Calculated properties

GGA-PBEsol gives monoclinic InLu₂N₅Sc₂ [No. 5] a volume of 12.3 Å³/atom.
PET-OMat-S (machine-learned potential) predicts that monoclinic BCs₃P₂ [No. 15] has a volume of 38.3 Å³/atom. In experiments on it, the volume is 36.78 Å³/atom (diffraction).
r2SCAN+D4 gives tetragonal CaGa₃Mg [No. 119] a volume of 20.4 Å³/atom.
GGA-PBEsol predicts that monoclinic BaSSe₅Ta₂ [No. 8] has a volume of 29.0 Å³/atom.
GGA-PBEsol predicts that orthorhombic Fe₂Mn₂NiPd [No. 38] (remark: doubtful) has a volume of 11.4 Å³/atom.
SevenNet-0 (machine-learned potential) predicts that hexagonal MgNiZr [No. 189] has a volume of 17.5 Å³/atom.
PET-OMat-S (machine-learned potential) predicts that monoclinic Mn₅NbNi₂Ta₄ [No. 12] has a volume of 13.7 Å³/atom.
GGA-PBEsol predicts that orthorhombic Ga₂Hf [No. 65] has a volume of 17.1 Å³/atom. Measurements on Ga2Hf (I41/amd) find a volume of 17.36 Å³/atom (diffraction).